Formula; Symmetry; Case; experimental value; Theory; Remark; Result
polar orthorhombic (Pca21) Hf0.5Zr0.5O2 with Co on 9.38% of the cation sites and compensating vacancies on 4.69% of the O sites; -; zero stress, one Zr15Hf14Co3O61 special quasirandom structure (SQS); -; DFT (LDA); not checked against measurements; "unit-cell dimension a 5.148 Å; b-axis length 4.993 Å; lattice constant c 5.011 Å"
La-doped wurtzite Zn0.67Mg0.33O with La on 8.33% of cation sites and charge-compensating vacancies on 4.17% of cation sites; -; zero stress, one Zn26Mg16La4O48 special quasirandom structure (SQS); -; hybrid DFT (HSE06); not checked against measurements; "unit-cell dimension a 3.299 Å; lattice constant c 5.251 Å"
wurtzite AlN with Zn on 4.17% of the cation sites and Si on 4.17% of the cation sites; -; stress-free, one quasi-random Al44Zn2Si2N48 cell; -; DFT (PBEsol); not checked against measurements; "unit-cell dimension a 3.110 Å; lattice constant c 4.990 Å"
layered hexagonal (held flat) GaN with Ca on 16.7% of the cation sites and Si on 16.7% of the cation sites; -; stress-free, one quasi-random Ga32Ca8Si8N48 cell; -; DFT (r2SCAN); not checked against measurements; "unit-cell dimension a 3.391 Å; lattice constant c 4.789 Å"
polar orthorhombic (Pca21) HfO2 with Gd on 6.25% of the cation sites and compensating vacancies on 1.56% of the O sites; -; (001)-oriented film at +3% biaxial strain, single Hf30Gd2O63 special quasirandom structure; -; DFT (PBEsol); not checked against measurements; "unit-cell dimension a 5.404 Å; b-axis length 5.187 Å; lattice constant c 4.992 Å"
layered hexagonal (held flat) AlN with Gd on 4.17% of the cation sites; -; stress-free, one quasi-random Al46Gd2N48 cell; -; r2SCAN+rVV10; not checked against measurements; "unit-cell dimension a 3.320 Å; lattice constant c 4.204 Å"
rock salt AlN with Yb on 4.17% of the cation sites; -; stress-free, one quasi-random Al46Yb2N48 cell; -; DFT (PBEsol); not checked against measurements; unit-cell dimension a 4.088 Å
Si-doped wurtzite Al0.67Sc0.33N with Si on 18.8% of cation sites and charge-compensating vacancies on 6.25% of cation sites; -; zero stress, one Al20Sc16Si9N48 special quasirandom structure (SQS); -; r2SCAN+rVV10; not checked against measurements; "unit-cell dimension a 3.262 Å; lattice constant c 4.877 Å"
orthorhombic copper disulphide; Pnnm; cell edges c, a, b in order of increasing length; -; DFT (r2SCAN); -; "length of lattice vector a 4.705 Å; b-axis length 5.812 Å; lattice parameter c 3.590 Å"
tetragonal HfAg; P4/nmm; -; -; DFT (PBEsol); -; "length of lattice vector a 3.399 Å; lattice parameter c 6.521 Å"
Ruddlesden-Popper phase Sr3Zr2O7; -; (001) film at -2% biaxial strain, space group Cmc21, the ideal Ruddlesden-Popper cell's axes a ≤ b; -; DFT (LDA); not checked against measurements; "length of lattice vector a 3.986 Å; cell length b 3.986 Å; lattice parameter c 21.028 Å; V_cell/Z 167.08 Å³; average cation–anion–cation bond angle between linked octahedra 154.0 °"
Ca,O-codoped wurtzite Al0.75Sc0.25N with 2.08% of the cation sites occupied by Ca and 2.08% of the anion sites by O; -; zero stress, one Al35Sc12CaN47O special quasirandom structure (SQS); -; DFT (LDA); not checked against measurements; "unit-cell dimension a 3.213 Å; lattice constant c 4.953 Å"
polar orthorhombic (Pca2_1) Hf0.5Zr0.5O2, Ca on 3.12% of cation sites, compensating O vacancies on 1.56% of O sites, uncompensated O vacancies on 1.56% of O sites; -; zero stress, one Zr16Hf15CaO62 special quasirandom structure (SQS); -; r2SCAN+rVV10; not checked against measurements; "unit-cell dimension a 5.235 Å; b-axis length 5.049 Å; lattice constant c 5.082 Å"
cubic La3Al; Pm-3m; -; a = 5.059 Å (single crystal, 300 K, single-crystal X-ray diffraction); RPBE; the lattice has imaginary phonons at 295 K in one or more functionals; length of lattice vector a 5.048 Å
cubic titanium(III) nitride; Fm-3m; with an isotropic external pressure maintained at 4 GPa; TiN (Fm-3m) at ambient pressure: a = 4.23 Å; DFT (PBEsol); -; length of lattice vector a 4.186 Å
Ca-substituted SrHfO3 perovskite (1 Ca replacing Hf, 1 O vacancy, 8-f.u. cell); -; lowest-energy configuration found, zero stress, space group P1, pseudocubic axes with a ≤ b ≤ c; -; DFT (LDA); not checked against measurements; "length of lattice vector a 4.042 Å; cell length b 4.060 Å; lattice parameter c 4.061 Å; V_cell/Z 66.64 Å³; average cation–anion–cation bond angle between linked octahedra 154.6 °; maximum absolute deviation of the lattice angles α, β, γ from 90° 0.6 °"
yttrium-doped TiO2 anatase with interstitial hydrogen (2 Y in place of Ti and 2 H_int in 8 formula units); -; lowest in energy of the arrangements tried, cell shape and volume relaxed, space group P1, parent anatase cell axes with a ≤ b; -; DFT (LDA); "not checked against measurements; the anatase cell is partly reconstructed"; "length of lattice vector a 3.557 Å; cell length b 3.764 Å; lattice parameter c 10.791 Å; V_cell/Z 35.61 Å³; maximum absolute deviation of the lattice angles α, β, γ from 90° 9.4 °"
(Be, Sn)-codoped w-GaN with Be on 25% and Sn on 25% of cation sites; -; zero stress, one Ga24Be12Sn12N48 special quasirandom structure (SQS); -; DFT (PBEsol); not checked against measurements; "unit-cell dimension a 3.177 Å; lattice constant c 5.145 Å"
anatase polymorph of TiO2; -; (001) film strained 50% of the way to the lattice of CaRuO3, space group I41/amd, the ideal anatase cell's axes a ≤ b; -; DFT (LDA); not checked against measurements; "length of lattice vector a 3.757 Å; cell length b 3.757 Å; lattice parameter c 9.403 Å; V_cell/Z 33.18 Å³"
w-ZnO with 25% Mg on the cation sublattice, ordered as complete columns parallel to c; -; relaxed lattice, Zn36Mg12O48 simulation cell; -; r2SCAN+rVV10; not checked against measurements; "unit-cell dimension a 3.235 Å; lattice constant c 5.169 Å"
perovskite (SrTiO3)_4 containing 1 substitutional Hf at Ti positions; -; P1 film in (110) orientation, strained -2% along both in-plane directions, a ≤ b in the pseudocubic basis; -; DFT (LDA); "not checked against measurements; for one orientation of the dopants"; "length of lattice vector a 3.885 Å; cell length b 3.908 Å; lattice parameter c 3.825 Å; V_cell/Z 58.03 Å³; average cation–anion–cation bond angle between linked octahedra 163.8 °; maximum absolute deviation of the lattice angles α, β, γ from 90° 2.1 °"
rock salt AlN with Li on 4.17% of the cation sites and Ti on 8.33% of the cation sites; -; stress-free, one quasi-random Al42Ti4Li2N48 cell; -; DFT (r2SCAN); not checked against measurements; unit-cell dimension a 4.067 Å
TiO2 in the rutile structure; -; (110) film clamped to the lattice of IrO2, space group Cmm2, the ideal rutile cell's axes a ≤ b; -; r2SCAN+rVV10; not checked against measurements; "length of lattice vector a 4.492 Å; cell length b 4.492 Å; lattice parameter c 3.161 Å; V_cell/Z 31.89 Å³; maximum absolute deviation of the lattice angles α, β, γ from 90° 0.5 °"
wz-GaN with a cation-site B concentration of 2.08%; -; zero stress, one Ga47BN48 special quasirandom structure (SQS); -; r2SCAN+rVV10; not checked against measurements; "unit-cell dimension a 3.164 Å; lattice constant c 5.154 Å"
anatase TiO2 co-doped with 1 Al and 1 Sb on Ti sites per 8 formula units; -; lowest in energy of the arrangements tried, relaxed to σij = 0, P-42m space group, indexed on the ideal anatase cell with a ≤ b; -; r2SCAN+rVV10; not checked against measurements; "length of lattice vector a 3.765 Å; cell length b 3.765 Å; lattice parameter c 9.614 Å; V_cell/Z 34.06 Å³"
tetragonal Zr2Sb; I4/mmm; -; -; DFT (r2SCAN); -; "length of lattice vector a 4.133 Å; lattice parameter c 15.940 Å"
Hf0.5Zr0.5O2 in the polar orthorhombic Pca2_1 structure with W replacing 12.5% of the cations and 6.25% of the cation sites left empty for charge compensation; -; zero stress, one Zr14Hf12W4O64 special quasirandom structure (SQS); -; r2SCAN+rVV10; "not checked against measurements; the polar phase is strongly distorted"; "unit-cell dimension a 5.409 Å; b-axis length 4.986 Å; lattice constant c 5.093 Å"
hexagonal LaPdPb; P-62m; -; -; DFT (r2SCAN); -; "length of lattice vector a 7.857 Å; lattice parameter c 4.217 Å"
orthorhombic TaPd2; Immm; lattice parameters a < b < c; a = 2.896, b = 3.79, c = 8.397 Å (diffraction, on the paper's own axes); DFT (r2SCAN); -; "length of lattice vector a 2.881 Å; b-axis length 3.833 Å; lattice parameter c 8.448 Å"
anatase cell of 8 TiO2 units with 1 of its titanium atoms replaced by tin; -; (101) epilayer, biaxial strain 0%, SG P-42m, parent anatase axes; -; DFT (LDA); not checked against measurements; "length of lattice vector a 3.758 Å; cell length b 3.758 Å; lattice parameter c 9.668 Å; V_cell/Z 34.13 Å³"
scandium- and fluorine-doped TiO2 anatase (1 Sc in place of titanium and 1 F in place of oxygen in 16 formula units); -; Pmm2 symmetry, lowest in energy of the configurations tested, relaxed at zero stress, axes as in ideal anatase (a ≤ b); -; DFT (LDA); not checked against measurements; "length of lattice vector a 3.756 Å; cell length b 3.756 Å; lattice parameter c 9.520 Å; V_cell/Z 33.58 Å³"
wz-GaN with a cation-site Y concentration of 8.33%; -; (0001)-oriented film at -1% biaxial strain, single Ga44Y4N48 special quasirandom structure; -; DFT (PBEsol); not checked against measurements; "unit-cell dimension a 3.203 Å; lattice constant c 5.254 Å"